Computed values

compound	symmetry	system	experiment	functional	remark	result
Ti2InS	R3m	-	-	HSE06	doubtful: it includes the strain energy of another functional's geometry	heat of formation -0.84 eV per atom
AcLaTl₂Se₃S	Pm	-	-	HSE06	-	volumetric mass density 6.574 g/cc; mean nearest-neighbour (NN) spacing 3.065 angstrom; cell length a 7.716 angstrom; b 4.450 angstrom; unit cell dimension c 8.080 angstrom; β (conventional cell) 108.2 deg
Mg4AlNbO8	F-43m	-	-	PBEsol	-	mean atomic volume 10.5 Å³ per atom
Al₃In₃P₄As₂	P3m1	-	-	r2SCAN	doubtful: two programs disagree under PBEsol	electron effective mass 0.36 m0
TiNbAu	P4/nmm	-	-	PBEsol	-	lowest zone-center optical phonon frequency (negative if imaginary) 82.93 1/cm
PbZn3S4	I-42m	-	-	TASK	-	electron effective mass 0.36 m0
BeCdSn₂Sb₄	I-4	-	-	PET-OMAD-S (machine-learned potential)	-	G_H 18.93 GPa; Hill Young's modulus E_H 49.64 GPa; elastic constant C11 60.44 GPa; elastic constant C12 34.95 GPa; elastic constant C13 35.96 GPa; elastic constant C33 59.73 GPa
ordered Ti₂CoAl₀.₅Ga₂.₅	I4mm	-	-	PET-OMat-S (machine-learned potential)	-	S-wave velocity of the polycrystalline material 3.240 km s⁻¹; Debye temperature Θ_D from the average sound velocity 439.8 K
Mg₃Cd₃Se₅Te	P3m1	-2.4% axial strain along [0001] at fixed cross-section	-	DD-RSH-CAM	-	calculated smallest direct gap 2.010 eV
TiZr₂Ag	Cmmm	-	-	WC	-	DOS within ~0.4 eV of E_F 0.910 states/eV per atom
Na2GeN2	I4/mmm	+1.5% biaxial strain in the (100) plane, other dimensions held	-	PBEsol	without LO-TO splitting	highest optical phonon frequency at Γ 940 1/cm
ordered Si₀.₅Ge₀.₅	P6₃mc	-	Si0.5Ge0.5 (diamond-type random alloy, Fd-3m): highest zone-centre phonon = 490 cm⁻¹ (film, 300 K, Raman scattering)	r2SCAN	without LO-TO splitting	highest optical phonon frequency at Γ 415 1/cm
YGe₃	Cmcm	-	-	v2-sregTM	-	DOS within ~0.2 eV of E_F 0.307 states/eV per atom
Ba2Co3IrAs4	C222	-	-	PBEsol+SOC	-	magnetization M 0.15 Bohr magnetons per atom
Y₂Ag	I4/mcm	-	-	PBEsol	without LO-TO splitting	highest optical phonon frequency at Γ 138 1/cm
Tl₂ZnF₄	I4/mmm	-	-	HSEsol	-	lowest zone-center optical phonon frequency (negative if imaginary) 32.19 1/cm